First-principles data

With PET-MAD-S 1.6 (machine-learned potential), we obtain for InCu3O2 (P2) a volume of 15.2 Å³/atom.
Calculations on MnCoNi2 (No. 47) (uniaxial [001] strain of -1.5%) with MEAM (force field) yield a volume of 11.3 Å³/atom.
Calculations on Sc6InN7 (No. 71) (at p = 9 GPa) with LDA yield a volume of 10.7 Å³/atom.
With r²SCAN, we obtain for wurtzite CdS (P63mc) a volume of 25.5 Å³/atom. Experimentally, CdS (P63mc) has a volume of 25.12 Å³/atom (diffraction).
Calculations on In2Ga3AlSb6 (No. 8) with r²SCAN yield a volume of 31.1 Å³/atom.
With PW91, we obtain for CaF2-type CoSi2 (ε_biax = +2.4% in the (001) plane) a volume of 13.1 Å³/atom. When unstrained CoSi2 (Fm-3m) is measured, the volume is 12.87 Å³/atom (diffraction).
With PBEsol, we obtain for TiPtSi (F-43m) a volume of 16.6 Å³/atom.
With r²SCAN, we obtain for Ni a volume of 10.5 Å³/atom. In the lab, it shows a volume of 10.94 Å³/atom (diffraction).
Calculations on BaFe2Al9 (No. 191) with PET-MAD-S 1.6 (machine-learned potential) yield a volume of 18.0 Å³/atom.
With PBE+D3(BJ), we obtain for ZrTaSnSe6 (No. 156) (at p = 4 GPa) a volume of 21.7 Å³/atom.
With PET-OMAD-S (machine-learned potential), we obtain for Li3AsO4 (Pmn21) (-1.2% uniaxial strain along [001]) a volume of 10.5 Å³/atom.
Calculations on CdZnSSe (P3m1) (+2% biaxial strain in the (0001) plane) with PET-OMat-S (machine-learned potential) yield a volume of 25.5 Å³/atom.
With MACE-MPA-0 (machine-learned potential), we obtain for TiNbO4 (No. 51) (uniaxial [010] strain of -1.5%) a volume of 18.5 Å³/atom.
Calculations on Si3P4 (No. 227) with MS2 yield a volume of 16.7 Å³/atom.
With SevenNet-l3i5 (machine-learned potential), we obtain for MgGeO3 (C2/m) a volume of 10.6 Å³/atom. In experiments on MgGeO3 (C2/c), the volume is 10.88 Å³/atom (293 K, diffraction).
With PET-OMat-S (machine-learned potential), we obtain for V2PBr (Amm2) (at 5 GPa) a volume of 15.4 Å³/atom.
Calculations on TiAl2 (Cmmm) (-1.5% biaxial strain in the (001) plane) with PBE yield a volume of 15.7 Å³/atom. In experiments on unstrained TiAl2 (Cmmm), the volume is 16.09 Å³/atom (diffraction).
With PET-OMat-S+D3(BJ) (machine-learned potential), we obtain for HfS3 (No. 11) a volume of 19.8 Å³/atom.
Calculations on TlAuNP (No. 160) (at p = 3 GPa) with PBE yield a volume of 19.7 Å³/atom.
Calculations on Ge5C (No. 189) (ε_biax = +2% in the (0001) plane) with PET-MAD-S 1.6 (machine-learned potential) yield a volume of 19.3 Å³/atom.
Calculations on In2CO (No. 123) (ε_biax = +1% in the (001) plane) with MACE-MPA-0 (machine-learned potential) yield a volume of 13.9 Å³/atom.
Calculations on Co3NiCu (No. 160) (uniaxial [0001] strain of -1.6%) with SevenNet-0 (machine-learned potential) yield a volume of 11.0 Å³/atom.
With Tersoff (force field), we obtain for GeSi7 (No. 215) (ε_biax = -1.5% in the (001) plane) a volume of 20.0 Å³/atom.
Calculations on cubic Co3O4 (uniaxial [001] strain of -1.5%) with PBE (remark: doubtful) yield a volume of 9.2 Å³/atom. In the lab, unstrained Co3O4 (Fd-3m) shows a volume of 9.37 Å³/atom (diffraction).
With PBE, we obtain for TiW (No. 221) (uniaxial [111] strain of -1.2%) a volume of 16.0 Å³/atom.
Calculations on Cd2SeTe (P3m1) (-1% uniaxial strain along [1-100]) with PET-OMAD-S (machine-learned potential) yield a volume of 31.1 Å³/atom.
With PBEsol, we obtain for Hg2SeTe (No. 123) a volume of 25.1 Å³/atom.
With PBEsol, we obtain for HfNb4N5 (No. 71) a volume of 10.7 Å³/atom.
With SevenNet-l3i5 (machine-learned potential), we obtain for Cs2SiSe3 (No. 12) a volume of 41.0 Å³/atom.
With rigid-ion Morse (force field), we obtain for GeSiO4 (No. 5) (ε_biax = +0.8% in the (001) plane) a volume of 18.1 Å³/atom.
Calculations on LuOs3B2 (No. 191) (ε_biax = -0.8% in the (10-10) plane) with PBEsol yield a volume of 12.8 Å³/atom. When unstrained LuOs3B2 (P6/mmm) is measured, the volume is 13.16 Å³/atom (diffraction).
Calculations on W3GeSi5 (No. 8) with AM05 yield a volume of 13.5 Å³/atom.